First-principles data

Task: estimate the HSE06 with spin-orbit coupling where it matters, at 300 K result for CrVO4-type InPO₄ (carriers: electrons).
Answer: density-of-states mass of the electrons in HSE06 0.39 mₑ

Task: estimate the HSE06 result for NiTiO3 [R3c].
Answer: volume 10.0 Å³/atom
In experiments on NiTiO3 (R-3), the volume is 10.08 Å³/atom (diffraction).

Q: What does the study of adsorption in HSE06+D4 (starting from r²SCAN+rVV10's structures) give for the (101) surface of Mg2HfTiN4 [C2]?
A: The adsorption energy of CO by HSE06+D4 is -1.01 eV.

Task: estimate the the study of a defect in DD-RSH-CAM (with r²SCAN+rVV10's lattice and size correction) result for the Hᵢ defect in 2H-SiC [P6₃mc].
Answer: defect's donor level by DD-RSH-CAM, below the conduction-band bottom 1.55 eV, defect's acceptor level by DD-RSH-CAM, above the valence-band top 1.88 eV, defect's deepest level by DD-RSH-CAM, from the nearer band edge 1.55 eV and formation energy of interstitial H⁺ at the valence-band top, from H2 gas, by DD-RSH-CAM 1.31 eV

Task: estimate the r²SCAN+rVV10 result for Ba₃Ge₄Te [Pnma].
Answer: energy of formation -0.98 eV/atom

Q: What does r²SCAN give for ScS₂ [Immm]?
A: The net moment is 0.00 μB/atom.

Q: What does r²SCAN give for CsTi₁₂Mo₃C₁₂O₆ [P6̄2m]?
A: The density is 5.00 g/cm³, the cohesive energy is 6.84 eV/atom and the states at Fermi level is 0.254 per eV per atom.

Task: estimate the r²SCAN result for Lu₂Ti₂N₃ [R3̄m].
Answer: density 8.97 g/cm³, energy above competing phases 127 meV/atom, cohesive energy 6.31 eV/atom and states at Fermi level 0.35 per eV per atom

Q: What does r²SCAN give for Heusler ScAu₂In?
A: The bulk modulus is 117 GPa.

Q: What does r²SCAN give for the ZrMo₃N₆ (010) surface [Pmn2₁]?
A: The surface energy is 2.11 J/m2.

Task: estimate the r²SCAN+rVV10 result for Ba₃GaN₃ [P2₁/c].
Answer: volume 19.7 Å³/atom

Task: estimate the RPBE result for the (001) surface of TlCu6Pd25S14 [Cm].
Answer: adsorption energy of H by RPBE -0.08 eV

Q: What does r²SCAN give for CsNi2B2 [C2/m]?
A: The volume is 18.4 Å³/atom.

Q: What does r²SCAN+rVV10 give for Ba₂CaH₆ [Pnma]?
A: The shear modulus is 20 GPa and the Young's modulus is 50 GPa.

Q: What does r²SCAN give for Mg₃Zr₄N₇ [R3m]?
A: The density is 5.04 g/cm³, the energy above competing phases is 109 meV/atom, the cohesive energy is 5.95 eV/atom and the states at Fermi level is 0.09 per eV per atom.

Task: estimate the r²SCAN result for the Heᵢ defect in Y₄Hf₅N₁₀ [Cm].
Answer: binding energy of one added He atom -0.47 eV, volume that one added He atom takes up 1.2 Å³ and change of the cell's net moment with one He atom added 0.00 μB